{"formula": "AgLaSSe", "sg": "R3̄m", "xc": "HSE", "calculated minimum direct band gap [eV]": 2.586, "hole effective mass (harmonic mean over directions) [m0]": 0.915}
{"formula": "4H-SiC", "case": "shear strain of +1.5% between the [0001] and [11̄00] directions", "expt.": "unstrained SiC (3C, F-43m): smallest direct gap = 6.0 eV (298 K)", "xc": "GGA-PBEsol", "calculated minimum direct band gap [eV]": 3.220}
{"formula": "Al₃GaAs₃Sb", "sg": "R3m", "xc": "LDA", "calculated minimum direct band gap [eV]": 0.499}
{"formula": "SnGe₂SiTe₈", "sg": "P4̄", "xc": "GGA-PBEsol", "calculated minimum direct band gap [eV]": 0.200}
{"formula": "YIn2AlN4", "sg": "Cmmm", "xc": "B1WC", "calculated minimum direct band gap [eV]": 1.413}
{"formula": "paratellurite (TeO₂)", "expt.": "smallest direct gap = 3.79 eV (alpha-TeO2 (paratellurite), powder, diffuse reflectance spectroscopy)", "xc": "optB86b-vdW", "calculated minimum direct band gap [eV]": 3.111}
{"formula": "ordered Cd₀.₅Zn₀.₅Te", "sg": "R3m", "xc": "HSE", "calculated minimum direct band gap [eV]": 1.632}
{"formula": "CdLiCsS₂", "sg": "I4̄m2", "xc": "HSE", "calculated minimum direct band gap [eV]": 3.203}
{"formula": "SnNb2O6", "sg": "C2/c", "case": "-1.5% biaxial strain in the (001) plane", "xc": "optB86b-vdW", "calculated minimum direct band gap [eV]": 1.803}
{"formula": "CaSb₂SnO₆", "sg": "R3", "case": "shear strain of +1.5% between the [11̄00] and [0001] directions", "xc": "r²SCAN", "calculated minimum direct band gap [eV]": 3.905}
{"formula": "AlVO4", "sg": "Cmcm", "xc": "HSE", "calculated minimum direct band gap [eV]": 4.747}
{"formula": "Ga₃In₃Sc₂N₈", "sg": "P3m1", "xc": "Hartree-Fock", "calculated minimum direct band gap [eV]": 8.424}